First-principles data

* KVO2(SeO4)·H2O in P21/c: HSE06 hybrid DFT calculated minimum vertical gap between the valence and conduction bands 4.70 eV, mass per unit volume 3.07 g/cm^3, ΔE vs. competing phases 21 meV per atom
* Cu2GeO3 in Cmc21: HSE06 hybrid DFT calculated minimum vertical gap between the valence and conduction bands 2.10 eV, calculated Eg (with SOC) 1.85 eV
* Mg2 O8 Pt3 in R-3m: HSE06 hybrid DFT calculated minimum vertical gap between the valence and conduction bands 3.57 eV
* Zn2Si2As3P in C2: HSEsol calculated minimum vertical gap between the valence and conduction bands 1.68 eV, calculated Eg (with SOC) 1.63 eV, mass per unit volume 4.49 g/cm^3, ΔE vs. competing phases 3 meV per atom
* Ba1 Nd2 O4 in Pnma: HSE06 hybrid DFT (remark: 4f levels left out) calculated minimum vertical gap between the valence and conduction bands 4.54 eV
* Bi2 Pb1 Te4 in R-3m: HSE06+D3 calculated minimum vertical gap between the valence and conduction bands 0.77 eV, mass per unit volume 8.29 g/cm^3, ΔE vs. competing phases 2 meV per atom; vs expt.: density = 7.93 g/cm³ (trigonal, X-ray density)
* In6 O12 W1 in R-3: HSE06 hybrid DFT calculated minimum vertical gap between the valence and conduction bands 3.76 eV, calculated Eg (with SOC) 3.75 eV
* Cu1 Ga1 Mg2 S4 in I-42m: B3LYP calculated minimum vertical gap between the valence and conduction bands 3.17 eV, calculated Eg (with SOC) 3.16 eV, mass per unit volume 2.99 g/cm^3, ΔE vs. competing phases 15 meV per atom
* Ba1 Na2 O6 Si2 in P2_1: HSE06 hybrid DFT calculated minimum vertical gap between the valence and conduction bands 6.07 eV, calculated Eg (with SOC) 6.07 eV
* CaTi4O9 in P4/n: HSE06 hybrid DFT calculated minimum vertical gap between the valence and conduction bands 4.26 eV
* YSb3Te6 in P21/m: HSE06 hybrid DFT calculated minimum vertical gap between the valence and conduction bands 0.80 eV
* Ag2 Be1 Si1 Te4 in I-4: HSE06 hybrid DFT calculated minimum vertical gap between the valence and conduction bands 1.83 eV
* Ga1 La1 Se2 in R-3m: r2SCAN meta-GGA calculated minimum vertical gap between the valence and conduction bands 2.05 eV
* Ge1 Li2 Te4 Tl2 in Ibam: HSEsol calculated minimum vertical gap between the valence and conduction bands 1.28 eV, mass per unit volume 6.10 g/cm^3
* Sb1 Te1 Y1 in Pnma: r2SCANh calculated minimum vertical gap between the valence and conduction bands 1.17 eV, mass per unit volume 6.59 g/cm^3, ΔE vs. competing phases 35 meV per atom
* O8 Ti1 Zr3 in I-42m: HSE06 hybrid DFT calculated minimum vertical gap between the valence and conduction bands 5.22 eV, calculated Eg (with SOC) 5.12 eV
* Cs1 Er1 O2 in P6_3/mmc: HSE06 hybrid DFT (remark: 4f levels left out) calculated minimum vertical gap between the valence and conduction bands 4.47 eV, calculated Eg (with SOC) 4.15 eV
* NiV3O8 in P1: r2SCAN+U calculated minimum vertical gap between the valence and conduction bands 1.09 eV
* Ag1 Cu1 Hg1 Se4 Si1 in I-4: HSE06+D3 calculated minimum vertical gap between the valence and conduction bands 1.03 eV, calculated Eg (with SOC) 0.96 eV, mass per unit volume 6.42 g/cm^3, ΔE vs. competing phases 15 meV per atom
* Ag2SiS3 in P21/c: HSE06 hybrid DFT calculated minimum vertical gap between the valence and conduction bands 2.71 eV, calculated Eg (with SOC) 2.51 eV
* Ba4 Bi1 In1 O8 in Cmmm: HSE06 hybrid DFT calculated minimum vertical gap between the valence and conduction bands 3.08 eV, mass per unit volume 6.93 g/cm^3, ΔE vs. competing phases -55 meV per atom
* H2 O8 Se2 Zn1 in P2_1/c: HSE06 hybrid DFT calculated minimum vertical gap between the valence and conduction bands 5.22 eV
* orthorhombic lithium thiogallate: HSE06 hybrid DFT calculated minimum vertical gap between the valence and conduction bands 4.30 eV; vs expt.: band gap = 4.15 eV (orthorhombic Pna21, single crystal, optical absorption)
* La4Ga6O15 in Ima2: HSE06 hybrid DFT calculated minimum vertical gap between the valence and conduction bands 4.73 eV